Calculated properties

With DD-RSH-CAM, we obtain for GeH3BCl5PSi (space group P21/m, No. 11) (at 1 GPa) a calculated bandgap of 5.5 eV.
In the lab, unstrained Zn17Y2 (R-3m) shows a = 8.972, c = 13.141 Å (diffraction). Calculations on Zn17Y2 (space group R-3m, No. 166) (+2.4% biaxial strain parallel to (0001)) with r2SCAN meta-GGA yield a lattice parameter along the a axis of 9.080 Å, a unit cell dimension c of 12.82 Å, a theoretical density of 7.016 g/cm3, a ⟨d_NN⟩ of 2.608 Å, a minimum first-shell coordination distance d_min of Zn of 2.538 Å and a first-shell Zn bond distance (max.) of 3.221 Å.
With HSE06 hybrid DFT, we obtain for Zn2Ag3CuSr4 (space group Cm, No. 8) (+1% biaxial strain parallel to (001)) an average volume per atom of 28 Å³/atom.
When SiO2 (amorphous) is measured, the electron mass is 0.5 m_e (film, tunnelling effective mass, thermally grown thin oxide, Fowler-Nordheim tunnelling). With SCAN, we obtain for SiO2 (space group P6322) (-3% uniaxial strain along [1-100], other dimensions held) an average electron effective mass of 0.57 m_0.